Simulation summary

Within B3LYP, monoclinic lanthanum phosphate (remark: of the electrons alone, at long wavelengths) is found to have a RI of 1.77 and a Δn of 0.0587. Measurements on it find a refractive index of 1.84 (monazite, at 589 nm, greatest principal value).
strontium nitrate (space group Pa-3) was studied in r2SCAN+D3 (remark: of the electrons alone, at long wavelengths), where its RI equals 1.58 and its Δn equals 0.000. As measured, it has a refractive index of 1.567 (cubic, at 589 nm).
Within HSE, layered perovskite strontium orthotitanate (remark: of the electrons alone, at long wavelengths) is found to have a RI of 2.05 and a Δn of 0.0301.
CaSnSiO5 (space group C2/c) was studied in B3LYP (remark: of the electrons alone, at long wavelengths), where its RI equals 1.76 and its Δn equals 0.0456. When CaSnSiO5 (C2/c) is measured, the refractive index is 1.784 (malayaite, at 589 nm, single value given for biaxial mineral).
Within PBEsol+U, rutile-type manganese(II) fluoride (remark: of the electrons alone, at long wavelengths, on the crystal relaxed again in that, with a U of 3.9 eV on Mn) is found to have a RI of 1.57 and a Δn of 0.0333. In the lab, MnF2 (P42/mnm) shows a refractive index of 1.4 (single crystal, at 6000 nm) and a size of the birefringence of 0.029 (at 632 nm).
lithium iron phosphate (space group Pnma) (DFT+U geometry obtained with the r2SCAN functional) was studied in r2SCAN+U with independent particles and HSE06's gap, at 589 nm, where its RI equals 1.72 and its Δn equals 0.0132. Experiment gives it a refractive index of 1.7 (triphylite, at 589 nm, middle principal value) and a size of the birefringence of 0.007 (triphylite, at 589 nm).
Within GGA-PBEsol, zinc oxide (remark: of the electrons alone, at long wavelengths) is found to have a RI of 2.31 and a Δn of 0.00939. In experiments on it, the refractive index is 2.013 (zincite, at 589 nm) and the size of the birefringence is 0.016 (zincite, at 589 nm, uniaxial positive).
Within r²SCAN, Ag2Mo2O7 (space group P-1) (on the r2SCAN+D4 structure) (remark: of the electrons alone, at long wavelengths) is found to have a RI of 2.37 and a Δn of 0.251.
spinel cadmium chromium selenide (single point on the r2SCAN geometry) was studied in r2SCAN with independent particles and r2SCAN's gap (remark: at long wavelengths), where its RI equals 3.17 and its Δn equals 0.000. As measured, CdCr2Se4 (Fd-3m) has a refractive index of 3.02 (spinel, 298 K).
Within HSE, Dy3Ga5O12 (space group Ia-3d) (remark: of the electrons alone, at long wavelengths) is found to have a RI of 1.92 and a Δn of 0.000.
Within r²SCAN, Ca<sub>2</sub>ZnSi<sub>2</sub>O<sub>7</sub> (space group P-42<sub>1</sub>m) (remark: of the electrons alone, at long wavelengths) is found to have a RI of 1.70 and a Δn of 0.00967. When Ca2ZnSi2O7 (P-421m) is measured, the refractive index is 1.6718 (hardystonite, at 589 nm, in the basal plane).
Within GGA-PBE, barium pentatitanate (space group P2<sub>1</sub>/c) (remark: of the electrons alone, at long wavelengths) is found to have a RI of 2.42 and a Δn of 0.0709.